* KNaTl2Cl8 (I-4), -3% uniaxial strain along [100], other dimensions held: DFT-PBEsol mean electron mass 0.50 electron masses
* cubic TiS2 (Fd-3m): DFT-PBEsol volume 18.5 Å³ per atom [experiment: TiS2 (C2/m): volume = 39.12 Å³/atom (diffraction)]
* In3AgAs2Te2 (P-4m2), +2.25% shear strain between [001] and [100]: DFT-PBEsol energy relative to the unstrained cell 1.167 meV/atom, shear stress 0.551 GPa
* Zn4PbS5 (I-4m2): PET-OMat-S (machine-learned potential) energy of formation -0.68 eV per atom
* FePdS2 (P-6m2), at 16 GPa: DFT (LDA) (remark: doubtful) net moment 0.03 μB per atom
* C7H7Cl2CuN7 (P-1): r2SCAN+D3(BJ) largest spin moment on one atom 0.613 μB
* Sr2SnTe5 (Cm): AM05 (remark: doubtful: it includes the strain energy of another functional's geometry) energy of formation -0.82 eV per atom
* GaNiTa (Cmcm): DFT (LDA) (remark: doubtful: it includes the strain energy of another functional's geometry) energy relative to the F-43m structure 69.38 meV/atom
* SnLaO2Br (Cm): DFT-HSE06 computed band gap 3.18 eV
* Ca2VO4 (Pbam), no spin: r2SCAN+rVV10 (remark: doubtful: it includes the strain energy of another functional's geometry) energy relative to the ferromagnetic start 616.0 meV per V atom
* ZrTe5 (zirconium pentatelluride) (Cmcm), +1.5% uniaxial strain along [001]: r2SCAN+D3(BJ) volume 34.1 Å³ per atom
* Ga2AuRh4Fe (P4/mmm), on the lattice of FeRh4CuGa2: DFT-r2SCAN computed band gap 0.00 eV
* TaAl2LiO6 (R-3): DFT-PBEsol hole mass (harmonic mean over directions) 1.854 m_e
* MnFe5Pt2 (I4/mmm): DFT-PBEsol density 11.96 g/cm³, mean distance to the nearest neighbour 2.555 Å, lattice constant a 5.110 Å, lattice constant c 7.705 Å, mean distance from the Pt site to its 8 nearest neighbours 2.598 Å
* Mg2SiSe4 (Fd-3m): optPBE-vdW volume 22.9 Å³ per atom
* GaZnAgPd (F-43m): PET-OMat-S (machine-learned potential) lowest optical phonon at the zone centre (negative if imaginary) 96.80 cm⁻¹